Simulation summary

ordered Ga0.75Al0.25N (#6); MACE-MPA-0 (machine-learned potential); atomic volume: 11 Å³ per atom
CoCu2 (#225); PBE; atomic volume: 14 Å³ per atom
AlCu2GaTe4 (#82); PET-OMat-S (machine-learned potential); K0: 49 GPa
CaCdHg6S8 (P-42m); PBE; E_f: -0.4 eV per atom
AlGaO6Sc2 (#146), in the Sc2InAlO6 lattice; r2SCAN; theoretical band gap Eg: 4.7 eV
lanthanum niobate (#115); CHGNet 0.3.0 (machine-learned potential); atomic volume: 13 Å³ per atom [experiment: LaNbO4 (C2/c): volume 13.85 Å³/atom (diffraction)]
Bi2Ge2Te5 (#8), -3% uniaxial deformation along [010]; SevenNet-l3i5 (machine-learned potential); atomic volume: 33 Å³ per atom
bismuth orthosilicate (#220), +1.6% uniaxial deformation along [001]; PBEsol; atomic volume: 14 Å³ per atom [experiment: unstrained Bi4Si3O12 (I-43d): volume 14.38 Å³/atom (diffraction)]